compound  symmetry  case  method  remark  result  observed
Zn2CdMgO4  Pm, No. 6  -  PBEsol  -  lattice constant a 5.356 Å; lattice constant b 3.315 Å; lattice constant c 5.798 Å; density 5.346 g/cm³; mean distance to the nearest neighbour 1.992 Å; β of the conventional cell 90.64 °  -
cubic barium zirconate  -  uniaxially strained by +2.4% along [001]  rigid-ion Morse (force field)  -  volume 15.0 Å³/atom  unstrained BaZrO3 (Pm-3m): volume = 14.73 Å³/atom (diffraction)
Zn2Sc2CP2  P-6m2, No. 187  (0001)-plane biaxial strain: -1.2%  PW91  -  density of states at the Fermi level 0.191 states/eV per atom  -
Na3LuV2O8  P21/c  -  PBE+U  -  largest spin moment on one atom 0.000 μB  -
Ga4P3As  R-3m, No. 166  -  RPBE  -  volume 18.7 Å³/atom  -
SnHfGe4Si2O16  Cm, No. 8  (100) in-plane biaxial strain of -3%, no out-of-plane cell relaxation  PET-OMAD-S (machine-learned potential)  -  energy relative to the unstrained cell 38.23 meV/atom; mean in-plane stress, positive in tension -22.63 GPa  -
B1 indium phosphide  -  -  GFN1-xTB (tight binding)  -  shear modulus (Hill average) 51.16 GPa; Young's modulus (Hill average) 131.0 GPa; elastic constant C11 260.5 GPa; elastic constant C12 19.00 GPa; elastic constant C44 26.28 GPa  InP (F-43m): shear modulus = 34.3 GPa (isotropic average of measured elastic constants); InP (zincblende, F-43m): Young's modulus = 92 GPa (single crystal, 300 K, any direction within (111) plane, derived from measured elastic constants, ultrasound velocity)
ScGaIn3N5  R3m, No. 160  -  BLYP  -  electron effective mass 0.10 m_e  -
In5P2Sb3  R3m, No. 160  (11-20)-plane biaxial strain: -1.5%  PBEsol  -  lattice constant a 4.392 Å; lattice constant c 53.58 Å; density 5.499 g/cm³; mean distance to the nearest neighbour 2.650 Å; shortest distance from In to its first shell of neighbours 2.524 Å; longest distance from In to its first shell of neighbours 2.803 Å  -
Zr3HfO8  Pmm2, No. 25  (001)-plane biaxial strain: +3%  PBE  -  electron effective mass 0.79 m_e  -
ScGaY2N4  P-42m  -  PET-OMat-S (machine-learned potential)  -  volume 15.7 Å³/atom  -
AlHf2VO8  I-4  -  PBE  -  volume 10.4 Å³/atom  -
hcp iridium  P63/mmc, No. 194  -  GFN1-xTB (tight binding)  -  volume 15.4 Å³/atom  Ir (Fm-3m): volume = 14.15 Å³/atom (diffraction)
NiCoSi2  P4/mmm  -  PBE  -  formation energy -0.32 eV/atom  -
Cu6PtCo  P-6m2, No. 187  (0001) in-plane biaxial strain of +1.5%, no out-of-plane cell relaxation  PBE  -  magnetic moment 0.20 μB/atom  -
VPtLiO4  Imma, No. 74  -  r2SCAN  -  magnetic moment 0.00 μB/atom  -
Ag2ClBr  Fd-3m, No. 227  -  LDA  doubtful: it includes the strain energy of another functional's geometry  formation energy -0.42 eV/atom  -
BiAlO3  R3m  at 2.5 GPa  RPBE  doubtful: it includes the strain energy of another functional's geometry  enthalpy relative to the R3c structure 6.900 meV/atom  -
RuMoN2  Pnnm, No. 58  -  MACE-MPA-0 (machine-learned potential)  doubtful: the cells may differ in a second way, such as a distortion that only some of them made, so their differences needn't come from the stated change  volume 9.7 Å³/atom  -
Ta2NaLiO6  P4/mmm, No. 123  -  PBE  -  volume 12.5 Å³/atom  -
MoS2  -  sheet  PBE  -  formation energy -0.90 eV/atom  -
C15 Al2Sr  -  -  PBEsol  doubtful  density of states within about 0.2 eV of the Fermi level 0.526 states/eV per atom  -
V6AsN2  P312, No. 149  lattice parameters set to V6PN2 values  PW91  -  density of states within about 0.2 eV of the Fermi level 0.776 states/eV per atom  -
gallium arsenide  -  uniaxial ε_[001] = -3%, ε⊥ = 0  HSE06@PBE  -  theoretical smallest direct gap 0.914 eV  unstrained GaAs (F-43m): band gap = 1.43 eV (bulk)